DFT results

According to r²SCAN+rVV10, C7H6BFO2 [P-1] has a C44 of 5.5 GPa, a C55 of 8.7 GPa, a C66 of 6.9 GPa, a C14 of -1.3 GPa, a C15 of 1.2 GPa and a C16 of -1.2 GPa.
At the r²SCAN level, cubic Pt<sub>5</sub>Pa [F-43m] shows a C11 of 337 GPa, a C12 of 191 GPa and a C44 of 110 GPa.
According to r²SCAN, LaNiRuB2 [I-4m2] has a C11 of 271 GPa, a C12 of 116 GPa, a C13 of 73.7 GPa, a C33 of 173 GPa, a C44 of 58.4 GPa and a C66 of 136 GPa.
At the r²SCAN+rVV10 level, monoclinic Sc<sub>5</sub>Te<sub>6</sub> [C2/m] shows a C46 of 15.1 GPa.
According to r²SCAN, monoclinic MoSmO<sub>4</sub>Cl [C2/m] has a C46 of 2.8 GPa.
According to r²SCAN+rVV10, monoclinic BeCN<sub>2</sub> [Cm] has a C11 of 38.6 GPa, a C12 of 12.7 GPa, a C13 of 62.3 GPa, a C22 of 775 GPa, a C23 of 129 GPa and a C33 of 635 GPa.
According to r²SCAN+U, triclinic VFeBiO<sub>5</sub> [P-1] has a C44 of 34.0 GPa, a C55 of 43.0 GPa, a C66 of 29.1 GPa, a C14 of 2.8 GPa, a C15 of 1.3 GPa and a C16 of 11.1 GPa.
According to r²SCAN, monoclinic Al<sub>4</sub>MgO<sub>7</sub> [C2/c] has a C46 of 19.9 GPa.
At the r²SCAN level, orthorhombic Ir<sub>2</sub>NbScSb<sub>2</sub> [Pmn2<sub>1</sub>] shows a C11 of 262 GPa, a C12 of 103 GPa, a C13 of 115 GPa, a C22 of 258 GPa, a C23 of 114 GPa and a C33 of 252 GPa.
At the r²SCAN level, monoclinic LaLiO<sub>2</sub> [P2<sub>1</sub>/c] shows a C46 of 4.1 GPa.
At the r²SCAN+rVV10 level, monoclinic C<sub>8</sub>H<sub>11</sub>N<sub>3</sub>O<sub>4</sub> [P2<sub>1</sub>] shows a C44 of 6.8 GPa, a C55 of 4.2 GPa, a C66 of 31.3 GPa, a C15 of 0.7 GPa, a C25 of 1.8 GPa and a C35 of -1.4 GPa.
According to r²SCAN, orthorhombic MnMg<sub>3</sub>N<sub>4</sub> [Pmn2<sub>1</sub>] has a C11 of 209 GPa, a C12 of 107 GPa, a C13 of 99.7 GPa, a C22 of 219 GPa, a C23 of 95.6 GPa and a C33 of 178 GPa.
At the r²SCAN+U+rVV10 level, monoclinic iron tetrafluoride [P2<sub>1</sub>/c] shows a C46 of -18.2 GPa.
According to r²SCAN, cubic perovskite calcium titanium oxide has a C11 of 373 GPa, a C12 of 106 GPa and a C44 of 106 GPa.
According to r²SCAN, orthorhombic Rh<sub>3</sub>ErSi<sub>2</sub> [Imma] has a C11 of 398 GPa, a C12 of 114 GPa, a C13 of 125 GPa, a C22 of 330 GPa, a C23 of 94.3 GPa and a C33 of 318 GPa.
According to r²SCAN, tetragonal Ga<sub>2</sub>YLa<sub>2</sub> [P4/mbm] has a C11 of 78.0 GPa, a C12 of 40.1 GPa, a C13 of 39.6 GPa, a C33 of 86.0 GPa, a C44 of 40.1 GPa and a C66 of 32.7 GPa.
According to r²SCAN+U+rVV10, monoclinic SnMnF<sub>4</sub> [C2] (remark: elastically unstable) has a C44 of 20.5 GPa, a C55 of 21.0 GPa, a C66 of -2.0 GPa, a C15 of -4.3 GPa, a C25 of -7.0 GPa and a C35 of -0.7 GPa.
According to r²SCAN+U, monoclinic sodium hexafluorovanadate(III) has a C46 of -1.3 GPa.
At the r²SCAN+rVV10 level, monoclinic Sn<sub>2</sub>In<sub>2</sub>S<sub>3</sub> [C2/c] shows a C11 of 39.2 GPa, a C12 of 16.1 GPa, a C13 of 22.8 GPa, a C22 of 38.4 GPa, a C23 of 23.6 GPa and a C33 of 68.8 GPa.
According to r²SCAN, monoclinic ZnSc<sub>6</sub>P<sub>2</sub>Se<sub>3</sub> [C2/m] has a C11 of 182 GPa, a C12 of 31.3 GPa, a C13 of 42.2 GPa, a C22 of 162 GPa, a C23 of 73.5 GPa and a C33 of 145 GPa.
As measured, Sr2RuO4 (I4/mmm) has a C11 of 232 GPa (single crystal, 300 K, resonant ultrasound spectroscopy), a C12 of 128 GPa (single crystal, 4 K, pulse-echo ultrasound), a C13 of 85 GPa (tetragonal layered perovskite, single crystal, 4 K, resonant ultrasound spectroscopy), a C33 of 257.2 GPa (tetragonal layered perovskite, single crystal, 4 K, resonant ultrasound spectroscopy), a C44 of 69.5 GPa (tetragonal layered perovskite, single crystal, 4 K, resonant ultrasound spectroscopy) and a C66 of 65.5 GPa (tetragonal layered perovskite, single crystal, 4 K, resonant ultrasound spectroscopy). According to r²SCAN, K2NiF4-type distrontium ruthenate has a C11 of 314 GPa, a C12 of 63.0 GPa, a C13 of 79.4 GPa, a C33 of 252 GPa, a C44 of 64.7 GPa and a C66 of 58.1 GPa.
At the r²SCAN level, Chevrel phase Mo<sub>6</sub>InSe<sub>8</sub> [R-3] shows a C11 of 55.9 GPa, a C12 of 32.2 GPa, a C13 of 19.6 GPa, a C33 of 86.8 GPa, a C44 of 22.2 GPa and a C14 of 8.5 GPa.
According to r²SCAN, Sr4BiO7 [P21] has a C46 of 8.6 GPa.
At the r²SCAN level, SrSc2MgAu4 [R-3m] shows a C11 of 117 GPa, a C12 of 41.3 GPa, a C13 of 45.7 GPa, a C33 of 60.9 GPa, a C44 of 24.1 GPa and a C14 of -8.0 GPa.